Calculated properties

We ran HSEsol on the Ca-La-Al compound CaLa3Al8 (space group P3m1, #156) and found that its density of states within about 0.4 eV of the Fermi level is 0.501 states/eV per atom.
When ZrTi5C6 (space group P4/mmm) is calculated with r2SCAN, the density of states within about 0.4 eV of the Fermi level is 0.144 states/eV per atom.
We ran BEEF-vdW on TiTa3V2N6 (space group R32) and found that its density of states within about 0.4 eV of the Fermi level is 0.373 states/eV per atom.
We ran TM on marcasite-type ruthenium dinitride and found that its density of states within about 0.4 eV of the Fermi level is 0.452 states/eV per atom.
We ran LAK on MnP-type NiSi (space group Pnma) and found that its density of states within about 0.4 eV of the Fermi level is 0.264 states/eV per atom.
When the tin hafnium niobium sulfide SnHfNb2S8 (space group P2/m, #10) is calculated with LDA, the density of states within about 0.4 eV of the Fermi level is 0.449 states/eV per atom.
We ran HSEsol on TiZrBi (space group I4/mmm) and found that its density of states within about 0.4 eV of the Fermi level is 0.686 states/eV per atom.
When the Ti-Nb-Ni-Pd compound Ti6Nb3Ni2Pd (space group Cmmm, #65) is calculated with HSEsol, the density of states within about 0.4 eV of the Fermi level is 0.768 states/eV per atom and the energy of mixing from Ti2NbPd and Ti2NbNi in the P4/mmm structure is 10.74 meV/atom.
In experiments on FeAl (Pm-3m), the ordered moment is 0 μB (for Fe). When FeAl (iron monoaluminide) (space group Pm-3m, #221) is calculated with r2SCAN, the density of states within about 0.4 eV of the Fermi level is 1.030 states/eV per atom, the spin polarisation near the Fermi level is -79.49 % and the largest spin moment on one atom is 0.857 μB.
We ran HSE06 on the hafnium tantalum tungsten carbide HfTa2W3C6 (space group P4mm, #99) (at the lattice parameters of HfTa2Nb3C6) and found that its density of states within about 0.4 eV of the Fermi level is 0.343 states/eV per atom.
We ran LDA on the Rh-Pt-Al compound RhPt2Al3 (space group P4/mmm, #123) and found that its density of states within about 0.4 eV of the Fermi level is 0.402 states/eV per atom.
When the La-Ir-Ga compound LaIrGa3 (space group Fmm2, #42) is calculated with LDA, the density of states within about 0.4 eV of the Fermi level is 0.555 states/eV per atom.